Calculated properties

Crystal	Symmetry	Case	expt.	Functional	Remark	Net moment [μB/atom]
orthorhombic Mn3Ru3Ge2	Amm2	-	-	DFT-PBE	doubtful	0.93
tetragonal SrCaRu2O6	I-42m	-	-	RPBE	-	0.39
tetragonal FeCo2PtNi4	P-4m2	-	-	RPBE	-	1.16
AuNi6Al	P4/mmm	-	-	DFT-PBE	-	0.23
monoclinic MnCl2	C2/m	shear strain of +4.5% between the [010] and [100] directions	-	PBE0	-	0.00
rhombohedral ScMn3B4O12	R32	-	-	DFT-r2SCAN	-	0.60
monoclinic BaMnAsCl	Cm	biaxial ε∥ = +2.4%, (001) plane	-	rev-vdW-DF2	-	0.00
tetragonal Gd2O2Te	I4/mmm	-	-	PBE0	-	2.80
orthorhombic LaPdFeGe2	F222	under biaxial strain of -2.4% in the (001) plane, other dimensions fixed	-	DFT-PBEsol	-	0.00
MnMoB2	I-4m2	-	-	DFT-r2SCAN	-	0.48
cubic Sr2FeMoO6	-	-	Sr2FeMoO6 (perovskite, Fe/Mo ordered): saturation moment per atom 0.4 μB (approximate, low temperature, extrapolated to full Fe/Mo order, neutron powder diffraction)	DFT-PBEsol	-	0.40
rhombohedral Cr4S3Se3	R3	uniaxially strained by -0.8% along [0001]	-	DFT-PBE	-	0.00
CoPd3Ni2	Amm2	-	-	DFT-PBE	-	0.75
NiClI	-	isolated sheet, in-plane εxx = εyy = +0.5%	-	DFT-PBEsol	-	0.67
orthorhombic NaMnAsO4	Pnma	shear strain of +3.6% between the [010] and [100] directions	-	DFT-PBE	not the ground state	0.71
MnCoB2	Pmn21	-1% uniaxial strain along [100]	unstrained Co0.5Mn0.5B (alloy, Pnma): saturation moment per atom 0.4245 μB (VSM)	DFT (LDA)	-	0.49